Simulation summary

| Crystal | Symmetry | Case | lab value | Theory | Result |
|---|---|---|---|---|---|
| Zr3Zn11 | Immm | (031) surface | - | r2SCAN | surface energy 1.56 J/m² |
| Rb2V3O8 | No. 100 | - | - | r2SCAN+U | volume 17.1 Å³ per atom |
| tetragonal cupric chromite | No. 141 | - | volume 10.13 Å³/atom (295 K, diffraction) | r2SCANh | volume 10.0 Å³ per atom |
| HgCdTeSe | R3m | - | - | r2SCAN+rVV10 | density 6.83 g/cm³; energy above competing phases 41 meV/atom; cohesive energy 2.22 eV/atom |